First-principles data

Co$_{3}$LuB$_{2}$ [P6/mmm]
functional: DFT-r2SCAN
lattice constant a: 4.972 Å
lattice constant c: 2.929 Å
experiment: a = 4.959, c = 3.035 Å (diffraction)

defect chalcopyrite In$_{2}$HgTe$_{4}$ [I$\bar{4}$]
functional: RPBE
lattice constant a: 6.572 Å
lattice constant c: 12.926 Å
experiment: a = 6.186, c = 12.37 Å (defect chalcopyrite, 298 K, structure assignment marked uncertain)

thortveitite-type manganese pyrophosphate
functional: RPBE
lattice constant a: 6.828 Å
lattice constant b: 8.757 Å
lattice constant c: 4.655 Å
cell angle β: 103.85 degrees
experiment: a = 6.62, b = 8.578, c = 4.538 Å (powder, 296 K, X-ray diffraction, on the paper's own axes)

rock salt lanthanum phosphide [Fm$\bar{3}$m]
functional: revPBE+D3
lattice constant a: 5.963 Å
experiment: a = 6.01 Å (rock-salt)